[HSE06] ScNb2Si (P4/mmm), on the lattice of ScNb2Al: DOS near E_F (about ±0.2 eV) = 0.643 states/eV per atom
[HSE06] Ca2Mg3Pd (R-3m) (remark: doubtful): DOS near E_F (about ±0.2 eV) = 0.385 states/eV per atom
[r²SCAN] Zr3In3Al2 (P-62m): DOS near E_F (about ±0.2 eV) = 0.575 states/eV per atom
[HSEsol] BaPt2Ga2 (I4/mmm): DOS near E_F (about ±0.2 eV) = 0.445 states/eV per atom
[MS-B86bl] Ti2WRu (Fm-3m): DOS near E_F (about ±0.2 eV) = 0.941 states/eV per atom, average v_F = 4.806 10⁵ m/s
[PBEsol] Ti3Cu (Pm-3n), lattice parameters set to Ti3Pd values (remark: doubtful: the average over energy may be far from the value at the Fermi level itself, and can even change the other way): DOS near E_F (about ±0.2 eV) = 1.301 states/eV per atom
[r²SCAN] InAu2Bi (Pm), at 4 GPa: DOS near E_F (about ±0.2 eV) = 0.368 states/eV per atom, average v_F = 10.04 10⁵ m/s
[TM] ScPt2Ga (P63/mmc): DOS near E_F (about ±0.2 eV) = 0.579 states/eV per atom
[HSE06] ordered Ta2W0.5Mo0.5Cu (Amm2): DOS near E_F (about ±0.2 eV) = 0.619 states/eV per atom
[r2SCAN+rVV10] MoCu2 (C2/c): DOS near E_F (about ±0.2 eV) = 0.592 states/eV per atom
[r²SCAN] NbRh4Al5 (P4/mmm): DOS near E_F (about ±0.2 eV) = 0.288 states/eV per atom
[HSE06] ZrMo2SiC4 (P3m1), -1% biaxial strain in the (10-10) plane: DOS near E_F (about ±0.2 eV) = 0.244 states/eV per atom, E_strained − E_unstrained = 2.082 meV atom⁻¹, mean in-plane normal stress in the tension-positive convention = -2.645 GPa
[vdW-DF-cx] LuHBr (R-3m): DOS near E_F (about ±0.2 eV) = 0.130 states/eV per atom
[r²SCAN] Mg3CuAl3Si2 (P-62m): DOS near E_F (about ±0.2 eV) = 0.275 states/eV per atom
[PBEsol] LaYCu2 (Amm2): DOS near E_F (about ±0.2 eV) = 0.957 states/eV per atom, average v_F = 2.515 10⁵ m/s, modulus of rigidity (Hill average) = 16.13 GPa, Hill Young's modulus E_H = 44.55 GPa, directionally averaged bare plasma frequency = 3.087 eV, orientationally averaged ρλ figure of merit = 17.82 10⁻¹⁶ Ω m²
[mBEEF] RhAgCu2 (Pmm2): DOS near E_F (about ±0.2 eV) = 0.767 states/eV per atom, average v_F = 3.477 10⁵ m/s
[WC] La3Ge (I4/mmm), lattice parameters set to La3Sn values: DOS near E_F (about ±0.2 eV) = 1.273 states/eV per atom, average v_F = 3.750 10⁵ m/s
[TPSS] Zr3HfN2 (Amm2): DOS near E_F (about ±0.2 eV) = 0.472 states/eV per atom
[AM05] Y3Ga (Pm-3m): DOS near E_F (about ±0.2 eV) = 1.208 states/eV per atom, average v_F = 2.911 10⁵ m/s
[HISS] ordered Ba0.5Ca0.5IrN (P-4m2): DOS near E_F (about ±0.2 eV) = 0.233 states/eV per atom
[TM] Au2InSn (I-4m2), lattice parameters set to Au2PdSn values: DOS near E_F (about ±0.2 eV) = 0.341 states/eV per atom, average v_F = 10.83 10⁵ m/s
[PBEsol] bct In, uniaxial strain ∥ [001]: -2%: DOS near E_F (about ±0.2 eV) = 0.443 states/eV per atom, average v_F = 15.03 10⁵ m/s, directionally averaged bare plasma frequency = 10.76 eV, ħω_p,ab = 10.69 eV, ω_p ∥ c = 10.89 eV, orientationally averaged ρλ figure of merit = 6.841 10⁻¹⁶ Ω m²; vs experiment: unstrained In (I4/mmm): plasma energy 10.9 eV (unrestricted Drude plus two-Lorentz fit)
[HSE06] CdCuOS (P4/nmm) (remark: doubtful: it relaxed to a cell whose proportions differ from the given one's by over 8%): DOS near E_F (about ±0.2 eV) = 0.155 states/eV per atom, modulus of rigidity (Hill average) = 18.04 GPa, Hill Young's modulus E_H = 46.59 GPa, C11 = 201.5 GPa, C12 = 92.55 GPa, C13 = 0.81 GPa
[HISS] Y2Cu2In (Immm), on the lattice of Y2Ir2In: DOS near E_F (about ±0.2 eV) = 0.536 states/eV per atom
[HSE06] LuTiGa (P4/nmm): DOS near E_F (about ±0.2 eV) = 0.654 states/eV per atom
[PBEsol] ReRu2 (P63/mmc): DOS near E_F (about ±0.2 eV) = 0.744 states/eV per atom, modulus of rigidity (Hill average) = 215.0 GPa, Hill Young's modulus E_H = 538.1 GPa, C11 = 638.5 GPa, C12 = 225.7 GPa, C13 = 201.8 GPa
[PBEsol] NbWAu8 (Cmmm): DOS near E_F (about ±0.2 eV) = 0.462 states/eV per atom, modulus of rigidity (Hill average) = 46.08 GPa, Hill Young's modulus E_H = 128.0 GPa, Poisson's ratio ν_H in the Hill approximation = 0.389, polycrystalline longitudinal sound velocity = 3.719 km/s, isotropic aggregate V_S = 1.586 km/s
[HSE06] BaMgGe (P4/nmm): DOS near E_F (about ±0.2 eV) = 0.074 states/eV per atom
[r²SCAN] AgYGaSn (Pmmm), lattice parameters set to MgYGaSn values: DOS near E_F (about ±0.2 eV) = 0.366 states/eV per atom, average v_F = 7.870 10⁵ m/s, directionally averaged bare plasma frequency = 5.680 eV, orientationally averaged ρλ figure of merit = 13.84 10⁻¹⁶ Ω m²
[PBEsol] Li4Cu (I4/mmm): DOS near E_F (about ±0.2 eV) = 0.414 states/eV per atom
[PBEsol] MoPt2-type WPt2, -2.25% axial strain along [100] at fixed cross-section: DOS near E_F (about ±0.2 eV) = 0.529 states/eV per atom, average v_F = 5.978 10⁵ m/s, E_strained − E_unstrained = 13.82 meV atom⁻¹, uniaxial stress (+ tensile, − compressive) = -13.98 GPa
[HSE06] TaV2S6 (R-3): DOS near E_F (about ±0.2 eV) = 0.152 states/eV per atom, spin polarization near E_F = 99.91 %, maximum local spin moment = 1.504 μ_B